TaVO<sub>5</sub> [I4mm], at 8 GPa
functional: PBE
calculated band gap E<sub>g</sub>: 0.20 eV

Ba2OS [R-3m], +2% biaxial strain in the (0001) plane, other dimensions held
functional: HSE06@PBE
calculated band gap E<sub>g</sub>: 3.16 eV

Ti3MoN2 [Imm2], -1.5% uniaxial strain along [010]
functional: r2SCAN
calculated band gap E<sub>g</sub>: 0.00 eV

MoS<sub>2</sub> (moly disulfide), nanosheet, +1.5% uniaxial strain along a shortest lattice vector
functional: HSE06
calculated band gap E<sub>g</sub>: 2.03 eV

ordered Mo<sub>0.5</sub>W<sub>0.5</sub>Co<sub>3</sub> [P-6m2]
functional: r2SCAN
calculated band gap E<sub>g</sub>: 0.00 eV

Cu<sub>2</sub>OSe [R-3m]
functional: PBE
calculated band gap E<sub>g</sub>: 0.00 eV

Ge3Si [C2/m], +1.6% biaxial strain in the (100) plane, other dimensions held
functional: PBE
remark: doubtful: the gap is so narrow that the bands may be crossed or inverted
calculated band gap E<sub>g</sub>: 0.10 eV

NiAu2In3 [P3m1]
functional: PBEsol
calculated band gap E<sub>g</sub>: 0.00 eV

LuTaO<sub>4</sub> (lutetium orthotantalate) [I-4m2]
functional: HSE06@PBE
calculated band gap E<sub>g</sub>: 4.50 eV

Pb<sub>4</sub>S<sub>2</sub>SeTe [P2/m], -1.5% biaxial strain in the (001) plane, other dimensions held
functional: PBE
calculated band gap E<sub>g</sub>: 0.15 eV

SnSiC2 [P-4m2]
functional: r2SCAN
calculated band gap E<sub>g</sub>: 1.42 eV

ScSbTe<sub>3</sub>, nanosheet
functional: PBEsol
calculated band gap E<sub>g</sub>: 1.03 eV

BaSrHfTiO<sub>6</sub> [Cm]
functional: PBEsol
calculated band gap E<sub>g</sub>: 2.44 eV

LaYN<sub>2</sub> [P4/mmm]
functional: AM05
calculated band gap E<sub>g</sub>: 0.00 eV

CeIr5 [P6/mmm], at 15 GPa
functional: r2SCAN
calculated band gap E<sub>g</sub>: 0.00 eV
experiment: CeIr5 (P6/mmm) at ambient pressure: band gap = 0 eV (a metal, no gap)

ordered W<sub>0.5</sub>Mo<sub>0.5</sub>Se<sub>2</sub> [P-6m2]
functional: r2SCAN
calculated band gap E<sub>g</sub>: 0.89 eV
experiment: W0.5Mo0.5Se2 (monolayer, P63/mmc): optical gap = 1.65 eV (monolayer, 12 K, photoluminescence)